First-principles data

## (0 0 1)-oriented cubic zirconium surface (Fm-3m, #225), 6.8 Å thick film
DFT (PBE) results
work function: 3.8 eV
lab value: Zr (P63/mmc): work function 4.05 eV (photoelectric measurement)

## orthorhombic silicon carbide (Amm2, #38), +3% biaxial strain in the (001) plane, indexed on the ordered cell
DFT (PBEsol) results
lattice constant a: 3.180 Å
lattice constant b: 6.475 Å
lattice constant c: 8.805 Å

## cubic MoFe (Pm-3m, #221)
DFT (PBE) results
density: 9.217 g/cm³
mean distance to the nearest neighbour: 2.609 Å
mean distance from Mo to its 8 nearest neighbours: 2.609 Å
mean distance from Fe to its 8 nearest neighbours: 2.609 Å
lab value: MoFe (P42/mnm): density 9 g/cm³

## orthorhombic Al2ScYN4 (Pmmm, #47)
DFT (r2SCAN) results
mean distance from Al to its 6 nearest neighbours: 2.227 Å

## orthorhombic ZnMgSiO4 (I2_12_12_1, #24), aluminum incorporated on the zinc sublattice, site fraction 1/4
PBE+D3 results
remark: doubtful
net spin moment of the cell: 0.325 μB
largest spin moment on one atom: 0.049 μB

## B1 gallium nitride
DFT (PBE) results
lattice constant a: 4.273 Å
density: 7.128 g/cm³
mean distance to the nearest neighbour: 2.137 Å
mean distance from Ga to its 6 nearest neighbours: 2.137 Å
lab value: GaN (zincblende, wurtzite): density 6.1 g/cm³ (300 K)

## r-BN (R3m)
non-SCC DFTB+LJ (tight binding) results
mean electron mass: 0.79 electron masses

## β-HgS (F-43m)
PBE0 results
calculated band gap: 0.0 eV
lab value: HgS (F-43m): optical gap 0.54 eV (film, absorption edge from transmission and reflection)